- Re1 Se4 Zr1 (space group Cmmm): rMS-RPBEl DOS within ~0.2 eV of EF 0.616 states/eV per atom, degree of spin polarisation around EF -12.32 %, maximum local spin moment 0.982 μB
- Bi3 Li4 Sb1 Sr4 (space group I4mm), +1.5% [100] uniaxial strain, lateral dimensions fixed: PBEsol (remark: doubtful) electron effective mass 0.16 m_e
- Mg1 Ni2 Te3 (space group P6₃22): PBEsol+SOC volume per atom 20 Å^3/atom
- Pd1 Ta1 Te4 (space group Cm), -1% isotropic strain within the (100) plane: LDA DOS within ~0.2 eV of EF 0.573 states/eV per atom
- Ag2 Cl6 In1 Li1 (space group R3): r2SCAN mass per unit volume 4.051 g/cm³, average nearest-neighbor distance 2.536 Å, a-axis lattice constant 6.691 Å, c lattice constant 17.45 Å, avg. NN distance at the In site (6 neighbors) 2.536 Å
- WNb2S6 (space group P-6m2): LDA computed band gap 0.0 eV
- Nb2Co3Ir (space group R-3m): PET-OMat-S (machine-learned potential) wavenumber of the lowest-lying optical phonon at the Brillouin zone centre (negative if imaginary) -66.18 1/cm
- magnesium orthosilicate (Mg₂SiO₄) (space group P-3m1), -0.75% [1-100] uniaxial strain: HSE12s strong optical absorption onset E_onset at 10 μm⁻¹ 8.132 eV, reflectance at 589 nm 5.188 %, refractive index at 589 nm 1.590, extinction coefficient at 589 nm 0.000, refractive index at 193 nm 1.722, extinction coefficient at 193 nm 0.000 [experimental value: unstrained Mg2SiO4 (forsterite): refractive index 1.67 (at 589 nm, single value for birefringent crystal)]
- Ag2 Hg1 Se1 Si1 Te3 (space group Cm), ordered Cm structure with 50% unlike-atom pairs: r2SCAN mass per unit volume 6.159 g/cm³, average nearest-neighbor distance 2.564 Å, a-axis lattice constant 12.90 Å, lattice constant b 8.666 Å, c lattice constant 8.739 Å, β (conventional cell) 90.31 °
- Co2 Cu2 Mo1 Ta3 (space group P4mm): HSE06 total magnetic moment per atom 0.3 Bohr magnetons per atom
- Al2 Nb1 Ni4 Sc1 (space group P-6m2): PBEsol wavenumber of the lowest-lying optical phonon at the Brillouin zone centre (negative if imaginary) 115.2 1/cm
- CO2 (space group P42/mnm), at 2 GPa: HISS electron effective mass 0.74 m_e
- HfNbS4 (space group P-3m1), +0.8% uniaxial strain along [1-100]: HSE06 computed band gap 0.0 eV
- tetragonal zircon BVO (space group I4₁/amd), +2.25% [001] uniaxial strain: HSE06 computed band gap 3.8 eV
- Hf1 N3 V2 (space group P2₁/m), in the unit cell of HfTi₂N₃: PBEsol+DMFT largest lasting magnetic moment of any d shell in the paramagnetic regime 0.877 μB, largest instantaneous d-shell magnetic moment 1.937 μB, quasiparticle mass renormalisation 1.958
- Bi2WO6 (space group Aea2), -1% biaxial strain in the (100) plane: HSE06 volume per atom 14 Å^3/atom [experimental value: unstrained Bi2WO6 (Pca21): volume 13.55 Å³/atom (diffraction)]
- Ba2 Bi1 O6 Sc1 (space group Fm-3m): TASK computed band gap 2.5 eV
- Ag1 Sc1 Se2 (space group P-42₁m): MS-B86bl computed minimum direct energy gap 0.795 eV
- At2 Cl1 Lu1 (space group R3m): rev-vdW-DF2 computed band gap 1.7 eV
- TiRh4Zn2Ge (space group I4mm): PBEsol DOS within ~0.4 eV of EF 0.337 states/eV per atom, modulus of rigidity (Hill average) 75.66 GPa, VRH Young's modulus 203.2 GPa, maximum phonon frequency at Γ (simulation cell) 291.6 1/cm, relative energy vs. the P4/mmm ordering with 100% heteroatomic pairs -5.006 meV/atom, ν_VRH 0.343
- TiTaGe (space group I4/mmm): SevenNet-0 (machine-learned potential) ΔHf -0.5 eV atom⁻¹
- Co7Si (space group Fm-3m): r2SCAN DOS within ~0.2 eV of EF 0.605 states/eV per atom, degree of spin polarisation around EF -42.71 %, maximum local spin moment 1.837 μB
- manganese silicon nitride (MnSiN₂) (space group P6₃/mmc): LDA (remark: not the ground state) DOS within ~0.2 eV of EF 0.510 states/eV per atom, degree of spin polarisation around EF -7.97 %, maximum local spin moment 2.200 μB
- Ca2 Ge3 O8 (space group C2/m): DD-RSH-CAM computed minimum direct energy gap 7.154 eV
- Zr3PtNiAgAl3 (space group P-62m): MACE-MPA-0 (machine-learned potential) ΔHf -0.7 eV atom⁻¹
- vanadium monoselenide (VSe) (space group P6₃/mmc), +2.4% [1-100] uniaxial strain: PBEsol+DMFT (remark: not the ground state) largest lasting magnetic moment of any d shell in the paramagnetic regime 2.950 μB, largest instantaneous d-shell magnetic moment 3.098 μB
- Cd2 Cu4 S2 Se6 Si1 Sn1 (space group Cm): HSE06 a-axis lattice constant 11.11 Å, lattice constant b 8.141 Å, c lattice constant 8.105 Å, mass per unit volume 5.271 g/cm³, average nearest-neighbor distance 2.358 Å, β (conventional cell) 90.49 °
- Mn3 Sn2 (space group Pnma), -1.5% isotropic strain within the (001) plane: PBEsol DOS within ~0.4 eV of EF 0.957 states/eV per atom, degree of spin polarisation around EF -3.06 %, maximum local spin moment 2.314 μB, total energy per atom referenced to zero strain 5.610 meV/atom, mean in-plane stress (negative in compression) -3.903 GPa [experimental value: unstrained Mn3 Sn2 (Pnma): ordered moment 3 μB (powder, for Mn, neutron diffraction at low temperature)]
- Ba6 In3 Mg1 Zn2 (space group Immm): HSE06 ΔHf -0.3 eV atom⁻¹
- Ni1 Sb4 Te7 (space group P-3m1), at 6 GPa: r2SCAN+rVV10 volume per atom 27 Å^3/atom
- Cu1 Pd4 Se1 (space group C2/m): vdW-DF-cx DOS within ~0.2 eV of EF 0.635 states/eV per atom
- S2 Se1 Y2 (space group Immm), in the unit cell of Bi₂S₂Se: r2SCAN (remark: doubtful) hole eff. mass (directional harmonic avg.) 0.791 m_e